Simulation summary

We ran DD-r²SCANH on In<sub>2</sub>AlGaS<sub>4</sub> (space group Cm) (+0.5% biaxial strain parallel to (010)) and found that its calculated minimum direct energy gap is 2.335 eV.
Measurements on SrZnO2 (Pnma) find a band gap of 3.95 eV (nanostructure, optical absorption edge). When strontium zinc oxide (space group Cmcm) is calculated with HSE06, the calculated minimum direct energy gap is 3.768 eV.
We ran r²SCAN on tricalcium tungstate (space group C2/m) (-3% strain applied along the [100] axis) and found that its calculated minimum direct energy gap is 3.610 eV.
When Al4P3As (space group P-4m2) (+2% biaxial strain in the (001) plane, other dimensions held) is calculated with HSE06, the calculated minimum direct energy gap is 2.184 eV, the E<sub>strained</sub> − E<sub>unstrained</sub> is 9.814 meV per atom and the half-trace of the in-plane stress tensor (compression negative) is 3.643 GPa.
When orthorhombic LaYO3 (space group Pnma) (at 6 GPa) is calculated with B3LYP, the calculated minimum direct energy gap is 6.688 eV.
We ran DD-r²SCANH on YCd<sub>2</sub>NbO<sub>6</sub> (space group R3) and found that its calculated minimum direct energy gap is 4.918 eV.
As measured, unstrained Lu2Si2O7 (C2/m) has an optical gap of 7.15 eV (10 K, exciton peak in synchrotron VUV luminescence excitation). We ran HSE06 on beta-lutetium pyrosilicate (-3% biaxial strain parallel to (100)) and found that its calculated minimum direct energy gap is 6.447 eV.
When RbGaBr<sub>6</sub> (space group P1) is calculated with DD-r²SCANH, the calculated minimum direct energy gap is 5.075 eV.
Measurements on Cd0.75Hg0.25Te (alloy, F-43m) find an optical gap of 1.03 eV (film, electrodeposited, annealed at 300 C, optical absorption). We ran HSE06 on Cd<sub>3</sub>HgTe<sub>4</sub> (space group Pm) and found that its calculated minimum direct energy gap is 1.046 eV.
When RaSrBiAsO<sub>6</sub> (space group R3) (cell parameters taken from BaSrBiAsO<sub>6</sub>) is calculated with r²SCAN, the calculated minimum direct energy gap is 3.038 eV.
Measurements on unstrained CdP2 (P43212) find a band gap of 2.02 eV (single crystal, 293 K). We ran r²SCAN50 on orthorhombic cadmium diphosphide (-0.5% strain applied along the [010] axis) and found that its calculated minimum direct energy gap is 4.663 eV.
We ran evGW0@r²SCAN on Cu<sub>3</sub>TaS<sub>3</sub>Se (space group R3m) (cell parameters taken from Cu<sub>3</sub>VS<sub>3</sub>Se) and found that its calculated minimum direct energy gap is 3.058 eV.